First-principles data

At the PET-OMat-S (machine-learned potential) level, ordered CdTe<sub>0.25</sub>Se<sub>0.75</sub> (space group P-43m, #215) shows a volume of 31.5 Å³ per atom. According to AM05, YAlO3 (space group I4/mcm) has a volume of 10.1 Å³ per atom. In experiments on YAlO3 (P63/mmc), the volume is 12.34 Å³/atom (diffraction). According to r²SCAN, Be<sub>3</sub>ZnSe<sub>4</sub> (space group P-43m, #215) has a volume of 18.5 Å³ per atom. At the GGA-PBE level, NiAs-type chromium monotelluride (space group P6<sub>3</sub>/mmc, #194) (remark: not the ground state) shows a volume of 22.3 Å³ per atom. As measured, CrTe (P63/mmc) has a volume of 21.31 Å³/atom (diffraction). At the SCAN level, AgInSn (space group F-43m) shows a volume of 25.7 Å³ per atom. At the PET-OMat-S (machine-learned potential) level, Au<sub>3</sub>CuSn<sub>4</sub> (space group P2/m, #10) (+3% uniaxial strain along [001]) shows a volume of 23.0 Å³ per atom. At the GGA-PBEsol level, ScAl<sub>3</sub>O<sub>6</sub> (space group R3, #146) shows a volume of 9.2 Å³ per atom. At the GGA-PBE level, TlScTi<sub>2</sub>S<sub>6</sub> (space group Pmm2, #25) shows a volume of 22.4 Å³ per atom. According to GGA-PBEsol, HfTiGe<sub>2</sub>Si<sub>2</sub> (space group F222, #22) has a volume of 15.6 Å³ per atom. According to PBE+U, EuGa<sub>2</sub>B<sub>2</sub>O<sub>7</sub> (space group Cmcm, #63) has a volume of 12.2 Å³ per atom. At the PET-MAD-S 1.6 (machine-learned potential) level, rutile titania (-3% biaxial strain in the (110) plane) shows a volume of 9.9 Å³ per atom. Measurements on unstrained TiO2 (P42/mnm) find a volume of 10.40 Å³/atom (diffraction). According to PET-OMat-S (machine-learned potential), La<sub>2</sub>Ag<sub>5</sub>Al (space group R-3m, #166) has a volume of 22.8 Å³ per atom. According to GGA-PBEsol, Sn2Si3Ge5 (space group Imm2) has a volume of 23.9 Å³ per atom. At the PBE+D3(BJ) level, AuAg2In3 (space group Amm2) shows a volume of 20.4 Å³ per atom. According to r²SCAN, Pb<sub>2</sub>CuZnO<sub>4</sub> (space group P4/mmm, #123) has a volume of 15.8 Å³ per atom. According to GGA-PBEsol, Al<sub>2</sub>NP (space group Ima2, #46) has a volume of 14.9 Å³ per atom.